## rock-salt SnTe (space group Fm-3m), Cu substituting for Sn, 1 in 16
r²SCAN results
remark: doubtful: the cells may differ in a second way, such as a distortion that only some of them made, so their differences needn't come from the stated change
substitution energy: 0.33 eV

## GaAl5Sb6 (space group Pm)
WC results
theoretical widest gap near the Fermi level: 0.875 eV
theoretical gap between filled and empty levels: 0.875 eV

## BiS₄SbSn (space group R3m), isolated sheet, 2-layer
PBE0@PBE results
theoretical smallest direct gap: 1.577 eV

## thallium metavanadate (TlVO₃) (space group Pbcm), (010)-oriented surface, thickness t = 21.9 Å
AM05 results
electron affinity: 4.05 eV

## Hf₂S₆Ti (space group P-3m1), In_{Hf} center, 25% In doping
rev-vdW-DF2 results
theoretical gap between filled and empty levels: 0.000 eV

## GaBP2 (space group P3m1), (11-20) surface, 3.5 Å film
HSE06@PBE results
theoretical smallest direct gap: 2.030 eV

## GeN₄Si₂ (space group P1), V_{N}⁰ center (site 6 of 16), 28-atom simulation cell
r²SCAN results
mean outward shift of the defect site's first shell of neighbours: -0.033 Å
largest shift of a host atom: 0.212 Å

## titanium dioxide (TiO₂) (space group P3₁21), (10-11)-oriented surface, thickness t = 3.9 Å
GGA-PBEsol results
mean distance to the nearest neighbour: 1.866 Å
distance between the film's outermost nuclei: 2.003 Å
shortest distance between two atoms: 1.863 Å

## vacancy-ordered double perovskite rubidium hexachlorostannate
GGA-PBE results
theoretical band gap: 2.55 eV
measured: optical gap = 4.42 eV (powder, diffuse reflectance)

## CN₄Zr₅ (space group C2/m), (100)-oriented surface, thickness t = 4.7 Å
r²SCAN results
work function: 4.02 eV

## Ga2SeS, sheet
GGA-PBE results
electron affinity: 4.00 eV

## sodium tetraiodoaluminate (NaAlI₄) (space group Pnma), V_{I}⁰ center (site 1 of 3), 24-atom simulation cell
PW91 results
theoretical gap between filled and empty levels: 0.880 eV